First-principles data

Experimentally, MnRu2Ge (Fm-3m) has a = 5.985 Å (L21, 298 K).
Q: What does PBE give for MnRu2Ge (Fm-3m)?
A: The density is 10.14 g/cm³, the average nearest-neighbor distance ⟨dNN⟩ is 2.598 Å, the lattice parameter a is 6.000 Å and the avg. NN distance at the Ru site (8 neighbors) is 2.598 Å.

Q: What does rev-vdW-DF2 give for InBN2 (P-6m2, #187)?
A: The density is 5.311 g/cm³, the average nearest-neighbor distance ⟨dNN⟩ is 1.901 Å, the lattice parameter a is 3.292 Å, the lattice constant c is 5.118 Å and the avg. NN distance at the In site (3 neighbors) is 1.901 Å.

Q: What does PBE give for ZrTi3TaN5 (I4mm)?
A: The density is 7.747 g/cm³, the average nearest-neighbor distance ⟨dNN⟩ is 2.116 Å, the lattice parameter a is 3.092 Å, the lattice constant c is 21.78 Å and the avg. NN distance at the Ta site (6 neighbors) is 2.199 Å.

Q: What does PBE give for BaCaHf2O6 (P4/mmm, #123)?
A: The density is 7.316 g/cm³, the average nearest-neighbor distance ⟨dNN⟩ is 2.245 Å, the lattice parameter a is 5.874 Å, the lattice constant c is 4.147 Å and the avg. NN distance at the Ba site (12 neighbors) is 2.953 Å.

Task: estimate the PBEsol result for CoFe3 (P4/mmm, #123).
Answer: density 8.544 g/cm³, average nearest-neighbor distance ⟨dNN⟩ 2.425 Å, lattice parameter a 2.797 Å, lattice constant c 5.626 Å and avg. NN distance at the Co site (8 neighbors) 2.423 Å

Task: estimate the PBEsol result for CdPtH6 (R-3, #148).
Answer: density 7.281 g/cm³, average nearest-neighbor distance ⟨dNN⟩ 1.690 Å, lattice parameter a 4.548 Å, lattice constant c 11.98 Å and mean first-shell distance at the H site 1.641 Å

Task: estimate the PBE result for B6AlSb7 (R3, #146).
Answer: density 5.657 g/cm³, average nearest-neighbor distance ⟨dNN⟩ 2.310 Å, lattice parameter a 10.12 Å, lattice constant c 9.384 Å and avg. NN distance at the B site (4 neighbors) 2.308 Å

Task: estimate the PBEsol result for CdSn4S5 (I4/mmm, #139).
Answer: density 5.374 g/cm³, average nearest-neighbor distance ⟨dNN⟩ 2.709 Å, lattice parameter a 4.038 Å, lattice constant c 28.33 Å and avg. NN distance at the Cd site (6 neighbors) 2.780 Å

Task: estimate the r2SCAN result for YHfNO2 (Pmma, #51).
Answer: density 7.723 g/cm³, average nearest-neighbor distance ⟨dNN⟩ 2.086 Å, lattice parameter a 5.903 Å, b-axis length 3.858 Å, lattice constant c 5.918 Å and mean first-shell distance at the Y site 2.223 Å

Task: estimate the PBE+D3(BJ) result for B4N3Sb (P-6m2, #187).
Answer: density 3.427 g/cm³, average nearest-neighbor distance ⟨dNN⟩ 1.722 Å, lattice parameter a 2.983 Å, lattice constant c 13.02 Å and avg. NN distance at the Sb site (3 neighbors) 1.722 Å

Task: estimate the PBE+D3(BJ) result for InB3N4 (Imm2, #44).
Answer: density 3.654 g/cm³, average nearest-neighbor distance ⟨dNN⟩ 1.547 Å, lattice parameter a 2.580 Å, b-axis length 32.80 Å, lattice constant c 4.367 Å and avg. NN distance at the In site (3 neighbors) 2.229 Å

As measured, CdS (F-43m) has a density of 4.82 g/cm³ (cubic) and a = 5.818 Å.
Task: estimate the r2SCAN result for hawleyite (CdS).
Answer: density 4.740 g/cm³, average nearest-neighbor distance ⟨dNN⟩ 2.543 Å, lattice parameter a 5.872 Å and avg. NN distance at the Cd site (4 neighbors) 2.543 Å